Simulation summary

BeReN2 (P63/mmc); TPSS; calculated band gap 0.00 eV
As10Cu4Sn (R3m, rhombohedral); LAK; hole mass (harmonic mean over directions) 0.284 m_e
zinc-blende ZnS (F-43m); PBEsol; volume 19.2 Å³/atom; vs measured: volume 19.84 Å³/atom (diffraction)
ordered W0.5Mo0.5SSe (P-6m2, hexagonal); PBE+D3(BJ); calculated band gap 0.60 eV; vs measured: W0.5Mo0.5SSe (alloy, P63/mmc): optical gap 1.74 eV (nanostructure, UV-Vis absorbance)
AgS3V (R3c, rhombohedral); PBEsol; density 4.747 g/cm³; mean distance to the nearest neighbour 2.250 Å; lattice constant a 6.177 Å; lattice constant c 16.20 Å; mean distance from the V site to its 6 nearest neighbours 2.379 Å
FeIrMnNi5 (Pmm2, orthorhombic); PET-OMat-S (machine-learned potential); shear modulus (Hill average) 95.40 GPa; Young's modulus (Hill average) 241.8 GPa; Poisson's ratio (Hill average) 0.267; longitudinal speed of sound in a polycrystal 5.318 km/s; transverse speed of sound in a polycrystal 2.998 km/s; elastic Debye temperature 437.8 K
Fe3Mn (P4/mmm, tetragonal), (100) biaxial strain, ε = +3%; PBEsol; volume 11.1 Å³/atom
InMg2Pd (F-43m, cubic); PBEsol; volume 18.0 Å³/atom
Tl9Sb2AsS9 (P3m1), +1% biaxial strain in the (11-20) plane; revPBE; calculated band gap 1.60 eV
Fe4LaSi4Ta (C2/m, monoclinic); PBE; calculated band gap 0.00 eV
NbMoRuCo (Pmmm), -0.5% biaxial strain in the (100) plane; r2SCAN; density of states within about 0.2 eV of the Fermi level 1.018 states/eV per atom; mean Fermi velocity 4.707 10⁵ m/s
NbO8Ti2Zr (I-4m2, tetragonal); AM05; density of states within about 0.4 eV of the Fermi level 0.286 states/eV per atom; spin polarisation near the Fermi level 8.54 %; largest spin moment on one atom 0.119 μB
GdHgPtZn (F-43m, cubic); PBE; calculated band gap 0.00 eV
hexagonal GaMn3; PET-OMat-S (machine-learned potential) (remark: not the ground state); formation energy -0.05 eV/atom
HfSiC2 (P63mc); LDA; mean electron effective mass 0.30 m_e
ordered Na0.25Li0.75H2N (C2, monoclinic), at 1.5 GPa; PBEsol; lattice constant a 7.321 Å; lattice constant b 10.15 Å; lattice constant c 4.761 Å; density 1.360 g/cm³; mean distance to the nearest neighbour 1.305 Å; shortest distance from N to its first shell of neighbours 1.030 Å